{"compound": "wurtzite ZnTe", "space_group": "P63mc", "experiment": "ZnTe (P63mc): band gap 2.3 eV (nanostructure, micro-photoluminescence of single nanowires at room temperature)", "method": "HSE06@PBE", "theoretical direct band gap [eV]": 2.253}